Crystal	Symmetry	Case	measured	Functional	Result
MnRh2Ga	Fm-3m, No. 225	spins parallel	-	PBEsol	lattice constant a 5.971 Å; density 10.31 g/cm³; mean distance to the nearest neighbour 2.585 Å
NiTa2Se6	C2/m, No. 12	at 2 GPa	-	r2SCAN+rVV10	lattice constant a 12.22 Å; lattice constant b 3.368 Å; lattice constant c 10.20 Å; density 7.931 g/cm³; mean distance to the nearest neighbour 2.438 Å; shortest distance from Ni to its first shell of neighbours 2.301 Å
epsilon-FeSi	P213	-	a = 4.49 Å (B20, powder, mechanically alloyed, formed alongside B2 Fe(Al,Si)), density 6.09 g/cm³ (cubic)	PBEsol	lattice constant a 4.406 Å; density 6.518 g/cm³; mean distance to the nearest neighbour 2.260 Å; shortest distance from Fe to another atom 2.260 Å
BaSc2Te4O12	P-1, No. 2	-3.6% uniaxial strain along [100]	-	r2SCAN	lattice constant a 5.439 Å; lattice constant b 7.317 Å; lattice constant c 8.117 Å; density 4.795 g/cm³; mean distance to the nearest neighbour 1.928 Å; shortest distance from Sc to its first shell of neighbours 2.060 Å
La4Y3AlO12	P-1, No. 2	-2.4% biaxial strain in the (100) plane	-	r2SCAN	lattice constant a 5.863 Å; lattice constant b 5.784 Å; lattice constant c 8.185 Å; density 6.229 g/cm³; mean distance to the nearest neighbour 2.136 Å; shortest distance from Al to its first shell of neighbours 1.971 Å
Mn8Co10NiPd	I4/mmm, No. 139	-2.4% biaxial strain in the (001) plane	-	PBEsol	lattice constant a 3.857 Å; lattice constant c 29.46 Å; density 9.046 g/cm³; mean distance to the nearest neighbour 2.402 Å; shortest distance from Ni to its first shell of neighbours 2.549 Å; longest distance from Ni to its first shell of neighbours 3.014 Å
PbSiGe2	Pmm2, No. 25	-0.75% biaxial strain in the (001) plane	-	r2SCAN	lattice constant a 4.139 Å; lattice constant b 4.142 Å; lattice constant c 12.10 Å; density 6.093 g/cm³; mean distance to the nearest neighbour 2.507 Å; shortest distance from Si to its first shell of neighbours 2.446 Å
SrB2PbO6	R-3, No. 148	-1.5% biaxial strain in the (0001) plane	-	HSE06	lattice constant a 4.948 Å; lattice constant c 17.64 Å; density 5.493 g/cm³; mean distance to the nearest neighbour 1.564 Å; shortest distance from O to its first shell of neighbours 1.372 Å; longest distance from O to its first shell of neighbours 1.372 Å
In5GaTe8	I-4, No. 82	at 2 GPa	-	r2SCAN	lattice constant a 9.945 Å; lattice constant c 8.820 Å; density 6.338 g/cm³; mean distance to the nearest neighbour 2.815 Å; shortest distance from Te to its first shell of neighbours 2.696 Å; longest distance from Te to its first shell of neighbours 3.180 Å
TiAgAl3	P3m1, No. 156	-	-	r2SCAN	lattice constant a 4.336 Å; lattice constant c 5.534 Å; density 4.362 g/cm³; mean distance to the nearest neighbour 2.630 Å
Ge6Se5Te	C2/m, No. 12	at 2 GPa	-	r2SCAN	lattice constant a 17.39 Å; lattice constant b 3.951 Å; lattice constant c 8.100 Å; density 5.865 g/cm³; mean distance to the nearest neighbour 2.684 Å; shortest distance from Te to its first shell of neighbours 2.896 Å
Ti4GeC2P	P-6m2, No. 187	-0.5% uniaxial strain along [11-20]	-	r2SCAN	lattice constant a 3.142 Å; lattice constant c 12.17 Å; density 5.109 g/cm³; mean distance to the nearest neighbour 2.261 Å; shortest distance from Ge to its first shell of neighbours 2.742 Å; longest distance from Ge to its first shell of neighbours 2.743 Å
Mo2Co	I4/mcm, No. 140	-0.75% uniaxial strain along [110]	-	r2SCAN	lattice constant a 5.891 Å; lattice constant c 4.770 Å; density 10.06 g/cm³; mean distance to the nearest neighbour 2.478 Å; shortest distance from Mo to its first shell of neighbours 2.516 Å; longest distance from Mo to its first shell of neighbours 3.158 Å
YPtAlGe	Cmcm	-4.5% biaxial strain in the (001) plane	-	r2SCAN	lattice constant a 3.861 Å; lattice constant b 17.36 Å; lattice constant c 4.415 Å; density 8.612 g/cm³; mean distance to the nearest neighbour 2.560 Å; shortest distance from Ge to its first shell of neighbours 2.392 Å
TiMo3Se2Te6	P3m1, No. 156	-	-	r2SCAN+rVV10	lattice constant a 3.532 Å; lattice constant c 27.68 Å; density 6.990 g/cm³; mean distance to the nearest neighbour 2.671 Å; shortest distance from Ti to its first shell of neighbours 2.534 Å; longest distance from Ti to its first shell of neighbours 2.786 Å
Nb3CoNi2Si3	P3m1	-	-	r2SCAN	lattice constant a 3.817 Å; lattice constant c 10.66 Å; density 6.659 g/cm³; mean distance to the nearest neighbour 2.370 Å
Be2HgZn2Se5	R3m	-1.5% uniaxial strain along [11-20]	-	r2SCAN	lattice constant a 3.922 Å; lattice constant c 49.11 Å; density 5.728 g/cm³; mean distance to the nearest neighbour 2.348 Å; shortest distance from Hg to its first shell of neighbours 2.596 Å; longest distance from Hg to its first shell of neighbours 2.622 Å
Cu2ZnSiS4	Pmn21	+4.5% uniaxial strain along [010]	Cu2ZnSiS4 (Pmn21): a = 7.437, b = 6.4, c = 6.139 Å (single crystal, 296 K, single-crystal X-ray diffraction, on the paper's own axes); unstrained Cu2ZnSiS4 (orthorhombic, Pmn21): density 3.964 g/cm³ (calculated from X-ray cell)	r2SCAN	lattice constant a 7.184 Å; lattice constant b 6.699 Å; lattice constant c 6.063 Å; density 3.970 g/cm³; mean distance to the nearest neighbour 2.209 Å; shortest distance from Si to its first shell of neighbours 2.145 Å
Zr2Te	Cmcm, No. 63	-1.5% biaxial strain in the (010) plane	-	r2SCAN	lattice constant a 3.680 Å; lattice constant b 14.77 Å; lattice constant c 4.854 Å; density 7.806 g/cm³; mean distance to the nearest neighbour 3.027 Å; shortest distance from Zr to its first shell of neighbours 3.002 Å
Ge3Si4C3	R3m, No. 160	-	-	r2SCAN	lattice constant a 3.434 Å; lattice constant c 44.02 Å; density 4.058 g/cm³; mean distance to the nearest neighbour 1.991 Å; shortest distance from Si to its first shell of neighbours 1.879 Å; longest distance from Si to its first shell of neighbours 2.394 Å
HfGeN2O	Cc, No. 9	-1% biaxial strain in the (001) plane	-	HSE06	lattice constant a 10.07 Å; lattice constant b 6.107 Å; lattice constant c 5.459 Å; density 5.839 g/cm³; mean distance to the nearest neighbour 1.812 Å; shortest distance from O to its first shell of neighbours 1.748 Å
Ag3Co3Al	R3m, No. 160	no spin	-	PBEsol	lattice constant a 2.689 Å; lattice constant c 44.79 Å; density 9.369 g/cm³; mean distance to the nearest neighbour 2.568 Å
C8H12P4	P-1	-	-	rVV10	lattice constant a 5.590 Å; lattice constant b 6.575 Å; lattice constant c 8.301 Å; density 1.322 g/cm³; mean distance to the nearest neighbour 1.265 Å; shortest distance from C to its first shell of neighbours 1.096 Å
WTi3O8	Immm, No. 71	-2.4% biaxial strain in the (001) plane	-	r2SCAN	lattice constant a 5.806 Å; lattice constant b 6.380 Å; lattice constant c 6.706 Å; density 6.089 g/cm³; mean distance to the nearest neighbour 1.936 Å; shortest distance from W to its first shell of neighbours 1.927 Å
CaCdPH	P63mc, No. 186	+1% biaxial strain in the (0001) plane	-	HSE06	lattice constant a 4.291 Å; lattice constant c 9.731 Å; density 3.948 g/cm³; mean distance to the nearest neighbour 2.218 Å; shortest distance from P to its first shell of neighbours 2.594 Å; longest distance from P to its first shell of neighbours 2.594 Å
Ni5PdSi3	Amm2, No. 38	-	-	r2SCAN	lattice constant a 2.882 Å; lattice constant b 11.05 Å; lattice constant c 6.441 Å; density 7.842 g/cm³; mean distance to the nearest neighbour 2.307 Å
TiWCo9Cu	R3m, No. 160	-0.75% uniaxial strain along [1-100]	-	PBEsol	lattice constant a 4.997 Å; lattice constant c 18.27 Å; density 10.35 g/cm³; mean distance to the nearest neighbour 2.459 Å; shortest distance from W to its first shell of neighbours 2.455 Å; longest distance from W to its first shell of neighbours 2.556 Å
CdHg2ZnS4	Fmm2	-	-	HSE06	lattice constant a 8.204 Å; lattice constant b 8.199 Å; lattice constant c 11.54 Å; density 6.053 g/cm³; mean distance to the nearest neighbour 2.436 Å
Zn6S2SeTe3	P3m1, No. 156	-	-	r2SCAN	lattice constant a 4.108 Å; lattice constant c 20.10 Å; density 5.190 g/cm³; mean distance to the nearest neighbour 2.457 Å
Sr2ZrPt3Sb4	P-4m2	-	-	r2SCAN	lattice constant a 4.614 Å; lattice constant c 11.45 Å; density 9.119 g/cm³; mean distance to the nearest neighbour 2.883 Å; shortest distance from Pt to its first shell of neighbours 2.683 Å; longest distance from Pt to its first shell of neighbours 2.833 Å
Lu2AsTe	P63/mmc, No. 194	-	-	r2SCAN	lattice constant a 4.090 Å; lattice constant c 13.82 Å; density 9.163 g/cm³; mean distance to the nearest neighbour 2.861 Å
BaMg2Ge2	I4/mmm, No. 139	-	a = 4.67, c = 11.33 Å (diffraction)	PBEsol	lattice constant a 4.623 Å; lattice constant c 11.32 Å; density 4.548 g/cm³; mean distance to the nearest neighbour 2.851 Å